First-principles data

* tetragonal BaAu3Si (I4mm), Ba_i[0], 25-atom host supercell, chemical potentials taken from the elemental phases: DFT-r2SCAN E_f 2.28 eV
* Ga4Se3S (C2/m), sheet, 3 layers: HISS+SOC calculated direct band gap 2.571 eV
* Pt3GeBi5 (P31m), (10-10) surface, 5.7 Å film: DFT-r2SCAN electron work function 4.12 eV
* orthorhombic TiNi (Cmcm): SevenNet-0 (machine-learned potential) volume 13.7 Å³ per atom; vs measured: TiNi (P21/m): volume 13.68 Å³/atom (diffraction)
* rhombohedral BaTa2As2O11 (R-3m), Ge_As, doped with 12.5% germanium: DFT-HSE06 calculated largest gap near EF 3.772 eV, calculated highest occupied to lowest unoccupied eigenvalue gap 0.000 eV, net magnetic moment of the simulation cell (spin only) 1 μ_B
* monoclinic ordered Hf0.75Ti0.25C (C2/m), Ta_Ti, 1-in-6 replacement: DFT-HSE06 (remark: doubtful: it includes the strain energy of another functional's geometry) substitution energy -0.29 eV
* triclinic Sr2ZnAsBi (P-1), Ca_Sr (3-fold site), 1-in-12 replacement: DFT-r2SCAN substitution energy 0.20 eV
* monoclinic ordered Sn0.125Ge0.6875Si0.1875 (Pm): DFT-r2SCAN lattice constant a 7.046 angstrom, lattice parameter b 4.059 angstrom, length of lattice vector c 13.47 angstrom, conventional unit cell angle β 99.92 °